mBEEF gives Pd₅P (space group C2/m, monoclinic) (remark: doubtful: it includes the strain energy of another functional's geometry) a formation energy of -0.34 eV/atom.

HISS predicts that C₂N₂S₂Se (space group Pnma, orthorhombic) ((001) plane strained biaxially by +3.6%) has a theoretical band gap of 3.71 eV.

TM predicts that CaZr₂Mo (space group P4/mmm, tetragonal) has a volume of 24.6 Å³/atom.

DFT-r2SCAN gives WSe2 (space group P-6m2) (+5.4% shear strain between [11-20] and [1-100]) a theoretical band gap of 1.21 eV. Experiment gives unstrained WSe2 (2H) a band gap of 1.2 eV (indirect, bulk, approximate).

PET-MAD-S 1.6 (machine-learned potential) gives BeMgGe₂As₄ (space group I4̄2m, tetragonal) (remark: without LO-TO splitting) a highest zone-center phonon of 504 cm-1.

CHGNet 0.3.0 (machine-learned potential) predicts that C14 Laves phase TiCr₂ ((101̄0) plane strained biaxially by -2.25%) has a volume of 13.3 Å³/atom. As measured, unstrained TiCr2 (P63/mmc) has a volume of 14.05 Å³/atom (diffraction).

DFT-r2SCAN gives MnNi3Te2Se2 (space group Cmm2) a volume of 20.6 Å³/atom.

DFT-PBEsol predicts that Ag₂MnCl₄ (space group I4̄, tetragonal) has an electron effective mass of 0.34 m_e.

DFT-HSE06 gives Pb₂AlTaO₆ (space group P4/mmm, tetragonal) (keeping the Pb₂FeTaO₆ lattice) a theoretical band gap of 2.82 eV.

DFT-r2SCAN gives Cd₂AuZn₃ (space group R3̄m, rhombohedral) (under biaxial strain of +2% in the (0001) plane, other dimensions fixed) a density of states within about 0.2 eV of the Fermi level of 0.245 states/eV per atom and a mean in-plane stress, positive in tension of 3.307 GPa.

DFT-PBEsol gives Ag₂CdSnTe₄ (space group I4̄2m, tetragonal) (uniaxially strained by -1% along [001]) an energy relative to the unstrained cell of 0.246 meV/atom and a uniaxial stress, positive in tension of -0.228 GPa.

PET-MAD-S 1.6 (machine-learned potential) predicts that Ti₂CuAl (space group Pmmm, orthorhombic) has a volume of 14.9 Å³/atom.

DFT-r2SCAN gives SrMgSn₂O₆ (space group R3, rhombohedral) (remark: doubtful) a hole mass (harmonic mean over directions) of 3.116 m_e.

DFT-r2SCAN gives InTlF6 (space group R-3) (on the lattice of BiTlF6) a mean distance to the nearest neighbour of 2.112 Å and a mean distance from the In site to its 6 nearest neighbours of 2.101 Å.

DFT (LDA) predicts that RbZn₂I₅ (space group C2, monoclinic) (remark: doubtful: it includes the strain energy of another functional's geometry) has a formation energy of -1.05 eV/atom.

DFT-PBEsol gives La₂CoNiCu₂Si₄ (space group P4mm, tetragonal) ((110) plane strained biaxially by -1.5%) an energy relative to the unstrained cell of 4.603 meV/atom and a mean in-plane stress, positive in tension of -3.074 GPa.

GW (G0W0@r²SCAN) predicts that Mg3Nb6O11 (space group P-3m1) has a theoretical band gap of 1.17 eV.

DFT-PBEsol gives Fe6SiN2 (space group P-31m) (at 15 GPa) a density of states within about 0.2 eV of the Fermi level of 0.918 states/eV per atom, a spin polarisation near the Fermi level of -41.19 % and a largest spin moment on one atom of 1.217 μB.

optB88-vdW gives KBaHgBi (space group F4̄3m, cubic) a formation energy of -0.71 eV/atom.

DFT-PBEsol predicts that MgAl2Se4 (space group P-42m) (P222 order) has a volume of 24.8 Å³/atom.

DFT-r2SCAN predicts that wurtz-stannite AgCd₂GaS₄ has a volume of 23.5 Å³/atom. Measurements on it find a volume of 23.30 Å³/atom (293 K, diffraction).

rSCAN gives Au (space group Fm3̄m, cubic) ((111) plane strained biaxially by +1.5%) a volume of 17.9 Å³/atom. Measurements on unstrained Au (Fm-3m) find a volume of 16.88 Å³/atom (293 K, diffraction).

DFT-PBEsol predicts that GdOCl (space group P4/nmm) (-1.5% uniaxial strain along [001]) has a mean transverse strain of 0.460 %.

DFT-PBEsol predicts that BeCd₃S₄ (space group I4̄2m, tetragonal) has a volume of 21.5 Å³/atom.

AM05 gives BaZrTi₂O₇ (space group C2, monoclinic) a theoretical smallest direct gap of 3.830 eV.

DFT-PBEsol predicts that RbTlSc₂Se₄ (space group P6̄m2, hexagonal) (remark: without LO-TO splitting) has a highest zone-center phonon of 287 cm-1.

DFT-r2SCAN predicts that ScIn₂AlN₄ (space group I4/mmm, tetragonal) has a volume of 11.4 Å³/atom.

vdW-DF-cx gives Cd₄SSeTe₂ (space group Cmmm, orthorhombic) a volume of 24.7 Å³/atom.

DFT-PBEsol gives CaIr₂Sn₇ (space group I4/mmm, tetragonal) an elastic constant C33 of 109.8 GPa, an elastic constant C44 of 22.43 GPa, a Poisson's ratio (Hill average) of 0.353, a longitudinal speed of sound in a polycrystal of 3.619 km/s, a transverse speed of sound in a polycrystal of 1.726 km/s and an elastic Debye temperature of 203.3 K.

revTPSS gives Ti4InPbN2 (space group P-6m2) a density of states within about 0.2 eV of the Fermi level of 0.641 states/eV per atom.

DFT-HSE06 gives NiSbSn (space group R3̄m, rhombohedral) a theoretical band gap of 0.00 eV.

DFT-r2SCAN gives Eu2CN2Cl2 (space group C2/m) (remark: doubtful) an electron effective mass of 1.18 m_e.